Experimentally, K2SiF6 (Fm-3m) has a volume of 14.99 Å³/atom (diffraction). According to DFT-r2SCAN, K₂SiF₆ [P3̄m1] has a volume of 13 Å³/atom.